Computed values

crystal & space group & system & functional & average volume per atom [A^3/atom] & experiment \\
\hline
PtHg2 & P4/mmm, tetragonal & - & MS2 & 21.8 & volume = 21.33 Å³/atom (diffraction) \\
Ag3In3Sn2 & Pm, monoclinic & - & MACE-MPA-0 (machine-learned potential) & 24.4 & - \\
Co3PdPt3 & R3, rhombohedral & - & PBEsol & 13.2 & - \\
ordered In0.125Ga0.5Al0.375Sb & R3m, rhombohedral & under an applied pressure of 2 GPa & PBEsol & 28.5 & - \\
La2NiSnO6 & Fm-3m, cubic & under an applied pressure of 10 GPa & PET-OMat-S (machine-learned potential) & 12.3 & - \\
CuBiS2 & P3m1, trigonal & under an applied pressure of 4 GPa & PBEsol & 21.2 & CuBiS2 (Pnma) at ambient pressure: volume = 21.81 Å³/atom (diffraction) \\
ordered Ge0.4Si0.6 & R3m, rhombohedral & - & PBE & 21.6 & - \\
ZnWO3 & R-3c, rhombohedral & - & PBE & 10.9 & - \\
MoSi7C8 & R3m, rhombohedral & - & MACE-MPA-0 (machine-learned potential) & 10.8 & - \\
ordered Hf0.5Ti0.5N & Pmmn, orthorhombic & -2% equibiaxial strain in (001) & PET-MAD-S 1.6 (machine-learned potential) & 10.4 & - \\
NaCl-type tin selenide & - & uniaxial strain ∥ [001]: -0.75% & PBEsol & 26.0 & unstrained SnSe (Fm-3m): volume = 27.27 Å³/atom (diffraction) \\
Mo7Ag & C2/m & -1% biaxial strain in the (001) plane & PBEsol & 15.3 & - \\
lithium aluminum disulfide & P3m1, trigonal & - & PET-MAD-S 1.6 (machine-learned potential) & 19.8 & - \\
Si3GeSn2 & Imm2 & - & MS2 & 25.2 & - \\
ordered Ga0.5Al0.5N & P3m1, trigonal & P3m1 configuration, 50% heteroatomic pairs & PET-OMat-S (machine-learned potential) & 11.2 & - \\
PdAu6AgIn2 & P3m1, trigonal & under an applied pressure of 2 GPa & SevenNet-l3i5 (machine-learned potential) & 20.4 & - \\